Calculated properties

[DFT-r2SCAN] Mg3Cu2Zn2P4 [P-3m1], -2.4% [11-20] uniaxial strain: lattice constant a = 3.922 Å, lattice constant c = 13.53 Å, density = 4.267 g/cm³, mean distance to the nearest neighbour = 2.431 Å, shortest distance from Zn to its first shell of neighbours = 2.377 Å, longest distance from Zn to its first shell of neighbours = 2.856 Å
[sX-LDA] IrIn2 [Fm-3m]: volume = 20.6 Å³ per atom
[PET-OMAD-S (machine-learned potential)] AgSn2InTe4 [P2/m], +1.5% biaxial strain in the (100) plane: energy relative to the unstrained cell = 2.285 meV/atom, mean in-plane stress, positive in tension = 0.854 GPa
[TASK] Li2HgSiS2Se2 [Fmm2]: mean electron effective mass = 0.27 electron masses
[DFT-HSE06] CdSnS [P3m1], (0001)-plane biaxial strain: +2.4%: calculated band gap = 0.00 eV
[HISS] TiSnS2Se2 [Cm], -0.8% uniaxial strain along [010]: density of states within about 0.2 eV of the Fermi level = 0.071 states/eV per atom
[DFT-r2SCAN] CrFe2Si3 [Cmmm]: formation energy = -0.11 eV per atom
[DFT-r2SCAN] ZrCo6Ge4Si2 [P-6m2]: formation energy = -0.31 eV per atom
[PBEsol+SOC] In2AsP [P4/mmm], applied [001]–[110] shear of +1.5%: calculated band gap = 0.00 eV
[r2SCAN+D3(BJ)] C12H16Cl4N2O6Pt [P-1], under 8 GPa pressure (remark: without LO-TO splitting): highest zone-center phonon frequency = 3682 cm⁻¹
[DFT-r2SCAN] RbTmO2 [R-3m]: largest spin moment on one atom = 1.899 μB
[WC] Si3Bi4 [P-43m]: volume = 30.4 Å³ per atom
[PET-OMAD-S (machine-learned potential)] Pb5SnS3Te3 [P3m1], -1.2% uniaxial strain along [0001]: energy relative to the unstrained cell = 0.521 meV/atom, uniaxial stress, positive in tension = -0.442 GPa
[mBEEF] Ti3Nb3Ge2Si [P-62m]: density of states within about 0.2 eV of the Fermi level = 0.711 states/eV per atom
[rVV10] C16H6F4N2O2 [P21/c], under 6 GPa pressure: volume = 8.4 Å³ per atom [experimental value: C16H6F4N2O2 (P21/c) at ambient pressure: volume = 10.29 Å³/atom (100 K, diffraction)]
[DFT-PBEsol] rock-salt indium antimonide [Fm-3m] (remark: without LO-TO splitting): highest zone-center phonon frequency = 108 cm⁻¹ [experimental value: InSb (F-43m): highest zone-centre phonon = 179.5 cm⁻¹ (300 K, THz-TDS and far-FTIR reflectivity)]
[DFT (LDA)] MgTiF6 [R-3]: calculated smallest direct gap = 4.658 eV
[HISS] Ta5WMn4 [P4/mmm], at 6 GPa: volume = 14.4 Å³ per atom
[DFT-r2SCAN] CsHgZnSe2 [Cmme]: formation energy = -0.72 eV per atom
[r2SCAN+D3(BJ)] SnW2S8 [P-3m1]: volume = 26.0 Å³ per atom
[rVV10] C8H14O4 [P1], under 1.5 GPa pressure: longest distance from C to its first shell of neighbours = 1.538 Å, change in volume = -7.858 %
[DFT-PBEsol] SrCaO2 [P-3m1]: formation energy = -2.80 eV per atom
[SevenNet-0 (machine-learned potential)] MnFe5Pd2 [Pmmm], +1% biaxial strain in the (001) plane (remark: doubtful: it relaxed to a cell whose proportions differ from the given one's by over 8%): volume = 12.9 Å³ per atom
[WC] YPd2Al [P63/mmc], +1% biaxial strain in the (0001) plane: density of states within about 0.2 eV of the Fermi level = 0.567 states/eV per atom